First-principles data

[r²SCAN] CuCdZnO3 (space group P-3m1): E_f = -1.04 eV per atom
[SevenNet-l3i5 (machine-learned potential)] Ge2O7Y2 (space group C2/m): E_f = -2.60 eV per atom
[r2SCAN+D3(BJ)] Ba2Bi2O2Se3 (space group C2/m) (remark: doubtful: it includes the strain energy of another functional's geometry): E_f = -1.74 eV per atom
[optB86b-vdW] Hf2S2Se4Ti (space group P-1) (remark: doubtful: it includes the strain energy of another functional's geometry): E_f = -1.39 eV per atom
[PBEsol] I3Li7O2 (space group I4/mmm): E_f = -1.60 eV per atom
[PBEsol] tetragonal perovskite KNbO3: E_f = -2.64 eV per atom; vs observed: KNbO3 (orthorhombic perovskite, Amm2): formation enthalpy -1336 kJ/mol (powder, 298 K, oxide melt solution calorimetry with thermochemical cycle)
[PET-OMat-S (machine-learned potential)] CdGa2S4 (space group P-42m): E_f = -0.67 eV per atom
[PET-OMat-S (machine-learned potential)] Al3SnTa2 (space group Fmmm): E_f = 0.05 eV per atom
[HSE06] AlMgZr8 (space group P4/m): E_f = -0.06 eV per atom
[PBEsol] GeMg2Se6Si (space group R3): E_f = -0.58 eV per atom
[SCAN+rVV10] In3O6Sc (space group P-6m2): E_f = -2.33 eV per atom
[HSE06] CrRu3 (space group Pm-3m) (remark: doubtful: it includes the strain energy of another functional's geometry): E_f = 0.42 eV per atom